Calculations on ordered MgBr1.5I0.5 in P3m1 (uniaxial strain ∥ [11-20]: +3%) with HSE06@PBE yield a computed direct band gap of 3.886 eV.
Calculations on Sc2GeSiO7 in Cm ((010) in-plane biaxial strain of +2.4%, no out-of-plane cell relaxation) with DFT-HSE06 yield a computed direct band gap of 6.283 eV.
Calculations on Li2PdO2 in Immm (+2% biaxial strain in the (100) plane) with PW91 yield a computed direct band gap of 1.658 eV.
Calculations on ordered In0.5Sc0.5N in P3m1 (constrained to the InAlN2 lattice) with GW (G₀W₀@PBE) yield a computed direct band gap of 2.840 eV.
Calculations on LiAsSe2 in C2/m (C2/m before relaxation) with GW (G₀W₀@PBEsol) (remark: doubtful: the step to a band edge, which was taken from another method's bands, may not hold here) yield a computed direct band gap of 0.225 eV. Measurements on LiAsSe2 (Cc) find a band gap of 1.11 eV (powder).
Calculations on a 2D form of PbTiCl3I3 (both in-plane lattice constants changed by -0.8%) with PW91 yield a computed direct band gap of 1.260 eV.
With DFT-r2SCAN, we obtain for Al4As3Sb in R3m (-1% biaxial strain in the (0001) plane) a computed direct band gap of 1.112 eV.
With DFT-r2SCAN, we obtain for ScBN2 in Cm (+2.4% biaxial strain in the (100) plane) a computed direct band gap of 1.057 eV.
Calculations on lanthanum lutetium oxide in P3m1 (sheared by +2.25% between the [0001] and [1-100] axes) with HSE06@PBE yield a computed direct band gap of 6.063 eV. As measured, unstrained LaLuO3 (perovskite, Pnma) has an optical gap of 5.6 eV.
With DFT-PBEsol, we obtain for AgAlW2O8 in C2/c a computed direct band gap of 1.881 eV.
Calculations on Sr3HfTi2O9 in Cmmm with RPBE yield a computed direct band gap of 2.606 eV.
Calculations on Ba2SrZr3O9 in P4/mmm with DFT-HSE06 yield a computed direct band gap of 5.016 eV.